DFT results

DD-RSH-CAM gives RbNaTeCl$_{6}$ (space group P312) (uniaxial strain ε = -1.2% along [1$\bar{1}$00]) a calculated E$_{g}$^dir of 5.513 eV. PBEsol predicts that Ag4Cl3Br (space group I-42m) (+1.5% uniaxial strain along [001], other dimensions held) has a calculated E$_{g}$^dir of 1.009 eV. HSE06 predicts that ZnGa$_{2}$GeN$_{4}$ (space group Pmm2) (same cell size and shape as ZnGa$_{2}$SnN$_{4}$) has a calculated E$_{g}$^dir of 1.373 eV. In experiments on unstrained ZnGa2GeN4 (alloy, P63mc), the band gap is 3.02 eV. HSE06 predicts that KCl$_{2}$F (space group P4/mmm) (same cell size and shape as RbCl$_{2}$F) has a calculated E$_{g}$^dir of 3.959 eV. mTASK predicts that titanite-type CaGe$_{2}$O$_{5}$ (space group C2/c) (uniaxial strain ε = -3% along [010]) has a calculated E$_{g}$^dir of 4.773 eV. PBEsol+D3(BJ)-ATM+SOC predicts that IrSF (space group P3m1) (at p = 4 GPa) has a calculated E$_{g}$^dir of 1.363 eV. r²SCAN0 predicts that Zr$_{4}$Pt$_{3}$NiGe$_{4}$ (space group R3m) (same cell size and shape as Ti$_{4}$Pt$_{3}$NiGe$_{4}$) has a calculated E$_{g}$^dir of 2.644 eV. PBEsol+SOC predicts that Ge$_{2}$Si (space group I$\bar{4}$m2) has a calculated E$_{g}$^dir of 0.349 eV. HSE12+SOC gives InGaS$_{3}$ (space group Cmc2$_{1}$) (ε$_{biax}$ = +1.5% in the (010) plane) a calculated E$_{g}$^dir of 2.959 eV. Experiment gives unstrained InGaS3 (P61) a band gap of 2.73 eV (imaging spectroscopic ellipsometry). rVV10 predicts that BeSe (space group P4/nmm) (-1% uniaxial strain along [100]) has a calculated E$_{g}$^dir of 2.573 eV. Experimentally, unstrained BeSe (zincblende, F-43m) has a smallest direct gap of 5.5 eV (direct gap at zone centre). HSE06 predicts that Cs$_{2}$PbCl$_{2}$At$_{2}$ (space group I4/mmm) has a calculated E$_{g}$^dir of 3.066 eV. vdW-DF-cx predicts that ordered Hf$_{0.75}$Ti$_{0.25}$O$_{2}$ (space group C2/m) has a calculated E$_{g}$^dir of 2.522 eV.